1. Gd3AsO3 (C2/m): r2SCAN volume 18.3 Å³/atom
2. ordered Cs3.5Rb1.5AgAu4 (P4/mmm, tetragonal), without spin polarization: r2SCAN volume 38.4 Å³/atom
3. (PH3S)(PH3Se) (P-1, triclinic): r2SCAN+rVV10 volume 15.0 Å³/atom
4. Ba3GeCl2 (Immm, orthorhombic), without spin polarization: HSEsol volume 35.3 Å³/atom
5. Li4CoO3(O2) (C2/m, monoclinic): r2SCAN+U volume 7.9 Å³/atom
6. germanium disulfide (C2/m, monoclinic): PBE volume 24.9 Å³/atom [experiment: GeS2 (I-42d): volume = 22.88 Å³/atom (diffraction)]
7. PaCuSi (P63/mmc): r2SCAN volume 18.2 Å³/atom
8. Na2MgI4 (sodium magnesium iodide) (Pnma, orthorhombic): r2SCAN volume 39.0 Å³/atom
9. K2FeF5 (potassium iron fluoride) (Pnma, orthorhombic): r2SCAN+U volume 14.9 Å³/atom [experiment: volume = 15.15 Å³/atom (296 K, diffraction)]
10. PbFeO2F (Imma, orthorhombic): r2SCAN volume 12.7 Å³/atom
11. ordered Hg0.75Cd0.25Cl (C2/m, monoclinic): r2SCAN+D4 volume 27.3 Å³/atom
12. LaFe4P12 (lanthanum iron phosphide) (Im-3, cubic): PBE volume 14.1 Å³/atom [experiment: volume = 14.13 Å³/atom (diffraction)]
13. Na2Ba2Pt12Ga3 intermetallic (C2/m, monoclinic): r2SCAN volume 18.0 Å³/atom
14. KAuTl2 intermetallic (P63/mmc, hexagonal): r2SCAN volume 30.1 Å³/atom
15. double perovskite Ca2NiReO6: r2SCAN volume 11.3 Å³/atom
16. CaZnGe (calcium zinc germanide) (Pnma, orthorhombic): HSE06 volume 20.7 Å³/atom
17. rhodium silicide (P4/mmm, tetragonal): r2SCAN volume 12.8 Å³/atom [experiment: RhSi (P21/c): volume = 13.04 Å³/atom (diffraction)]
18. TlCdVO4 (thallium cadmium vanadium oxide) (R3, rhombohedral): r2SCAN volume 19.9 Å³/atom
19. CsSiO2(OH) (Cc, monoclinic): r2SCAN+rVV10 volume 15.0 Å³/atom
20. lacunar spinel AlMo4S8 (F-43m, cubic): r2SCAN volume 18.0 Å³/atom [experiment: volume = 17.65 Å³/atom (diffraction)]
21. wurtzite manganese(II) oxide (P63mc, hexagonal): r2SCAN volume 12.8 Å³/atom [experiment: volume = 13.26 Å³/atom (diffraction)]
22. AgBiTeSe (R3m): HSE06 volume 27.1 Å³/atom
23. claudetite I (arsenic trioxide): r2SCAN+D4 volume 15.2 Å³/atom [experiment: volume = 15.30 Å³/atom (diffraction)]
24. Y2Fe3Pt intermetallic (R-3m, rhombohedral): PBE volume 17.0 Å³/atom